Simulation summary

1. TaWN2 in #25, -1.5% isotropic strain within the (001) plane: PBEsol theoretical Eg 0.00 eV
2. Zr2As3PS12 in #6, shear strain of +2.25% between the [001] and [010] directions: PBE0@PBE theoretical Eg 2.58 eV
3. RuCo2NiSi8 in #160: LAK theoretical Eg 0.00 eV
4. ReO3-type WO3: HSE06@PBE theoretical Eg 2.17 eV [experiment: WO3 (P21/c): band gap 2.8 eV (approximate)]
5. TiSiO4 in #216, with the lattice vectors of ZrSiO4: HSE03 theoretical Eg 4.68 eV
6. GeBi4Te7 in #164, uniaxially strained by +3.6% along [11-20]: HSE06@PBE (remark: doubtful: the step to a band edge, which was taken from another method's bands, may not hold here) theoretical Eg 0.47 eV [experiment: unstrained GeBi4Te7 (layered, alternating Bi2Te3 quintuple and GeBi2Te4 septuple layers, PbBi4Te7 type, P-3m1): band gap 0.17 eV (single crystal, 23 K, ARPES)]
7. TlI in #63: LDA theoretical Eg 1.87 eV [experiment: band gap 2.8 eV]
8. paraelectric LiNbO3 in #167: PBE+D2 theoretical Eg 2.59 eV [experiment: LiNbO3 (R3c): band gap 3.97 eV (optical absorption edge)]
9. weberite-type Y3TaO7 in #20, uniaxially strained by +1% along [010]: HSE06@PBE theoretical Eg 5.45 eV
10. PbF2 in #225: HSEsol theoretical Eg 5.68 eV [experiment: band gap 5.0 eV (CaF2 type, approximate)]
11. Li3AlAs2Mo2O14 in #2, uniaxial strain ∥ [001]: +2.4%, transverse dimensions constant: PBE0@PBE theoretical Eg 5.42 eV
12. ZrWGe2Si2 in #5, with the lattice vectors of TiWGe2Si2: PBE theoretical Eg 0.00 eV